{"compound": "Nb2V2Au3", "space_group": "P3m1", "method": "DFT-r2SCAN", "remark": "not the ground state; doubtful: two programs disagree under PBEsol", "density [g/cm³]": 12.16}
{"compound": "ilmenite-type CaPbO3", "space_group": "R-3", "method": "PBE0", "remark": "without LO-TO splitting", "ω_max(Γ) [cm⁻¹]": 574}
{"compound": "LaZn3Si", "space_group": "I4mm", "system": "on the lattice of LaZn3Al", "method": "HISS+SOC", "calculated bandgap energy [eV]": 0.00}
{"compound": "La2PtSi3", "space_group": "C2", "method": "DFT-r2SCAN", "V/N [Å³ per atom]": 21.8}
{"compound": "RbCsAg3AuAs2", "space_group": "Cm", "method": "DFT-PBEsol", "remark": "doubtful", "static k value": 15.7}
{"compound": "TlGaCl2F4", "space_group": "C2/m", "method": "DFT-PBEsol", "remark": "without LO-TO splitting", "ω_max(Γ) [cm⁻¹]": 496}
{"compound": "Sc3MgO", "space_group": "Pm-3m", "method": "SevenNet-l3i5 (machine-learned potential)", "K_0 [GPa]": 101}
{"compound": "vacancy-ordered double perovskite Cs2HfBr6", "space_group": "Fm-3m", "system": "started as Fm-3m", "method": "DFT-r2SCAN", "cell length a [angstrom]": 10.97, "density [g/cm³]": 4.646, "mean NN distance [angstrom]": 2.899, "minimum Hf–neighbor distance d_min [angstrom]": 2.618, "observed": "a = 10.91 Å (K2PtCl6 type)"}
{"compound": "Sn3SiS4Te4", "space_group": "P1", "method": "DFT (LDA)", "energy of mixing ΔE_mix (reference states: SiSTe and SnSTe, both in space group P21/c) [meV atom⁻¹]": -1.451}
{"compound": "Ir4Mg4AlB", "space_group": "C2/m", "method": "DFT-PBEsol", "θ_D from the mean sound velocity [K]": 320.6}
{"compound": "TiRh2Al3", "space_group": "P4/mmm", "system": "-0.75% biaxial strain in the (001) plane", "method": "DFT-HSE06", "V/N [Å³ per atom]": 14.0}
{"compound": "ZrTi3N4O2", "space_group": "Amm2", "method": "DFT-PBEsol", "remark": "doubtful: it relaxed to a cell whose proportions differ from the given one's by over 8%", "enthalpy of formation [eV/atom]": -2.05}
{"compound": "2H-molybdenum ditelluride", "system": "-3% biaxial strain in the (0001) plane", "method": "r²SCAN+rVV10", "remark": "without LO-TO splitting", "ω_max(Γ) [cm⁻¹]": 296, "observed": "unstrained MoTe2 (P63/mmc): highest zone-centre phonon = 290 cm⁻¹ (micro-Raman)"}
{"compound": "K2NiF4-type Rb2MgF4", "space_group": "I4/mmm", "system": "+2% uniaxial strain along [100]", "method": "MACE-MPA-0 (machine-learned potential)", "V/N [Å³ per atom]": 17.3}
{"compound": "α-lithium iodate", "system": "+1.6% biaxial strain in the (0001) plane, other dimensions held", "method": "HSE06+BSE", "lowest direct exciton binding energy [eV]": 1.282, "lowest bright exciton energy [eV]": 4.133, "real part of the complex refractive index at 589 nm with excitonic effects": 2.044, "observed": "unstrained LiIO3 (P63): refractive index = 1.86 (single crystal)"}
{"compound": "SnSi7C8", "space_group": "F-43m", "method": "PBEsol+D3(BJ)", "calculated bandgap energy [eV]": 1.33}
{"compound": "TiMo5AlAg", "space_group": "Pmm2", "method": "DFT-HSE06", "remark": "doubtful: it includes the strain energy of another functional's geometry", "enthalpy of formation [eV/atom]": 0.10}
{"compound": "Y2Pt3AuAl2", "space_group": "P3m1", "method": "TM", "near-Fermi-level density of states (DOS, window half-width ≈ 0.2 eV) [states/eV per atom]": 0.541}
{"compound": "Ti3MoSi2", "space_group": "P-3m1", "method": "revTPSS", "near-Fermi-level density of states (DOS, window half-width ≈ 0.2 eV) [states/eV per atom]": 0.726}
{"compound": "Au2Al2SeS3", "space_group": "Cm", "method": "WC", "remark": "doubtful: it includes the strain energy of another functional's geometry", "enthalpy of formation [eV/atom]": -0.57}
{"compound": "YNiIn", "space_group": "P-62m", "method": "DFT-r2SCAN", "density [g/cm³]": 7.258, "mean NN distance [angstrom]": 2.787, "cell length a [angstrom]": 7.431, "lattice parameter c [angstrom]": 3.766, "mean first-shell distance ⟨R⟩ for the Ni site [angstrom]": 2.836, "observed": "a = 7.486, c = 3.784 Å (Fe2P type)"}
{"compound": "Sr2TiRuO6", "space_group": "I4/m", "system": "at 20 GPa", "method": "TM", "near-Fermi-level density of states (DOS, window half-width ≈ 0.2 eV) [states/eV per atom]": 0.210, "spin polarization near the Fermi level [%]": -89.03, "largest atomic spin magnetic moment [μB]": 1.354}
{"compound": "YBi3O4Se2", "space_group": "Amm2", "method": "DFT-PBEsol", "enthalpy of formation [eV/atom]": -1.55}
{"compound": "Ti2MoAl5", "space_group": "Pmmm", "method": "PET-OMAD-S (machine-learned potential)", "remark": "without LO-TO splitting", "ω_max(Γ) [cm⁻¹]": 366}
{"compound": "CuSc2O", "space_group": "R3m", "system": "-1.5% biaxial strain in the (0001) plane", "method": "DFT-HSE06", "remark": "without LO-TO splitting", "ω_max(Γ) [cm⁻¹]": 372}
{"compound": "Be2Cd2S3Te", "space_group": "R3m", "method": "DFT-PBEsol", "remark": "without LO-TO splitting", "ω_max(Γ) [cm⁻¹]": 605}
{"compound": "Ca2Bi3", "space_group": "Immm", "method": "PET-OMat-S (machine-learned potential)", "enthalpy of formation [eV/atom]": -0.60}
{"compound": "CdTlP3O6", "space_group": "R3", "method": "DFT-r2SCAN", "enthalpy of formation [eV/atom]": -1.65}
{"compound": "AgZn2InSe4", "space_group": "I-42m", "method": "AM05", "enthalpy of formation [eV/atom]": -0.52}
{"compound": "BaCaIn2Al2Te8", "space_group": "P422", "system": "-1% biaxial strain in the (001) plane", "method": "DFT-r2SCAN", "elastic strain energy [meV atom⁻¹]": 1.169, "average in-plane stress (tensile positive) [GPa]": -0.528}
{"compound": "PdAu3", "space_group": "I4/mmm", "method": "DFT-HSE06", "remark": "doubtful: it includes the strain energy of another functional's geometry", "enthalpy of formation [eV/atom]": -0.12, "observed": "PdAu3 (alloy, Fm-3m): formation enthalpy = -32 kJ/mol, or -0.082 eV/atom (298 K, direct reaction calorimetry)"}
{"compound": "Ba2Zn2SiPb", "space_group": "P-6m2", "method": "DFT-HSE06", "single-crystal elastic constant C33 [GPa]": 53.23, "single-crystal elastic constant C44 [GPa]": 26.93, "Poisson's ratio (Hill)": 0.226, "longitudinal sound speed in the polycrystalline material [km s⁻¹]": 3.561, "isotropic aggregate V_S [km s⁻¹]": 2.119, "θ_D from the mean sound velocity [K]": 224.1}